Simulation summary

compound; symmetry; theory; remark; calculated Eg [eV]; observed
Ba3Mo2O7; I4/mmm; r2SCANh; -; 1.13; -
Ag2CdGeTe4; I-4; HSEsol; -; 0.83; -
HgZn2S3; Cmc21; HSE06 hybrid DFT; -; 2.24; -
RbScSnO4; C2/m; HSE06 hybrid DFT; -; 4.53; -
YRu4Sn6; I-42m; r2SCAN meta-GGA; -; 0.00; -
MgGa2GeN4; I-42m; HSE06 hybrid DFT; -; 3.43; -
ordered GaSb0.5P0.5; R3m; r2SCAN meta-GGA; without spin-orbit coupling; 0.00; -
CdInAsS; Pmn2_1; HSE06 hybrid DFT; -; 0.85; -
Sc6IrO12; R-3; HSE06 hybrid DFT; -; 2.11; -
Zn2Ge3O8; P4_332; HSE06 hybrid DFT; -; 4.60; -
α-GeSe; Pnma; DD-RSH-CAM with spin-orbit coupling; -; 1.29; band gap 1.2 eV (optical)
Sr5Si7; P-62m; r2SCAN+rVV10; -; 0.00; -